Simulation summary

alpha-Ga2O3, gap: HSE06 | the Bethe-Salpeter equation (on r2SCAN's bands, from HSE06's gap) | first bright exciton energy (based on the HSE06 gap): 4.63 eV
In2Se3 in Cm | r2SCAN+rVV10 | formation energy: -0.65 eV per atom [experiment: In2Se3 (hexagonal): formation enthalpy = -343 kJ/mol]
LiMnAl2 in P4/mmm | DFT (r2SCAN) | G: 54 GPa | Young's modulus E: 120 GPa
Sc7Ta2N11 in P4/mmm, (110) face | r2SCAN+rVV10 | work function: 2.91 eV
Sc2AlTe in Cmcm | DFT (r2SCAN) | cell volume per atom: 23.2 Å³ per atom
Y7Ni22 in Fm-3m | DFT (r2SCAN) | formation energy: -0.30 eV per atom
Re2C in P6_3/mmc | DFT (r2SCAN) | G: 282 GPa | Young's modulus E: 693 GPa
HfNbMoN3 in R3 | DFT (r2SCAN) | cell volume per atom: 10.9 Å³ per atom
RbClO4 in P2_1/m | r2SCAN+rVV10 | cell volume per atom: 16.1 Å³ per atom [experiment: RbClO4 (Pnma): volume = 16.82 Å³/atom (diffraction)]
antiferrodistortive SrTiO3, substitutional Na impurity at the Sr site (NaSr) | r2SCAN, against HSE06's band edges | donor transition level below the conduction band minimum: 2.90 eV | energy of the defect's acceptor level (E_VBM = 0): 0.49 eV | deepest defect level measured from the nearest band edge: 0.49 eV
MnTe2 in P-3m1 | r2SCAN+rVV10 | ρ: 6.49 g/cm³ | energy above the lowest-energy combination of other phases: -21 meV atom⁻¹ | cohesive energy Ec: 3.21 eV per atom | density of states at the Fermi level: 0.41 per eV per atom [experiment: MnTe2 (Pa-3): density = 6.15 g/cm³ (from lattice constant)]
K2VO(P2O7) in P2_12_12_1 | r2SCAN+U | energy to create one oxygen vacancy on a crystal facet: 4.04 eV
La7YGa8O24 in Pm | hybrid DFT (HSE06) | magnetic moment per atom: 0.00 μB per atom
HfSiO4 in I4_1/amd | hybrid DFT (HSE06) | calculated electronic band gap: 7.27 eV [experiment: HfSiO4 (amorphous): band gap = 6.0 eV]
CaHfAs2 in R-3m | DFT (r2SCAN) | G: 55 GPa | Young's modulus E: 133 GPa
CaNi9Rh3Ge2As5 in Pm | DFT (r2SCAN) | cell volume per atom: 14.1 Å³ per atom
BaAc5Sb2Te4 in P4/mmm | r2SCAN+rVV10 | B0: 52 GPa
Ir3Pt2Bi2Sb4 in P-3m1 | r2SCAN+D4 | formation energy: -0.29 eV per atom
Hf6AgC4S4 in P2/m | DFT (r2SCAN) | B0: 108 GPa
CuGaCl4 in P-42c | r2SCAN+rVV10 | G: 9 GPa | Young's modulus E: 24 GPa
ScOs3Be2Al6 in P6/mmm, (11-21) surface | DFT (r2SCAN) | E_surf: 1.94 J m-2
TiVAl2 in I4/mmm, (100) face | DFT-PBEsol | work function: 4.24 eV
ZrGeSi in Cmcm, (151) face | DFT (r2SCAN) | work function: 4.22 eV
SrZnAs2 in P2_1/m | r2SCAN+rVV10 | B0: 52 GPa
Co2NiGe3 in Cmmm, (131) face | DFT (r2SCAN) | work function: 4.79 eV
NaLiAl2Te4 in I-4 | r2SCAN+rVV10 | magnetic moment per atom: 0.00 μB per atom
K2TaNbO6 in P4mm, gap: HSE06, wavelength: 589, thickness: 500 | an independent-particle absorption spectrum (r2SCAN, shifted to HSE06's gap) | calculated optical absorption edge minus bandgap: 0.88 eV | refractive index at a wavelength of 589 nm: 2.20 | double refraction for 589 nm light: 0.085 [experiment: KTa0.5Nb0.5O3 (alloy): refractive index = 2.275 (film, at 488 nm)]
CaMg7O8 in Fm-3m | r2SCAN+U ΔSCF, scaled to measurement | estimated lowest 4f→5d absorption energy of Ce³⁺: 2.82 eV
YCoGe2 in Cmcm, (131) face, no spin | DFT (r2SCAN) | work function: 4.13 eV
Ta(SeO3)F3 in R-3 | vdW-DF-cx | cell volume per atom: 15.0 Å³ per atom
Au4In7Bi in P-43m | DFT (r2SCAN) | cell volume per atom: 24.5 Å³ per atom
ZrBr3 in Fddd | r2SCAN+rVV10 | cell volume per atom: 29.5 Å³ per atom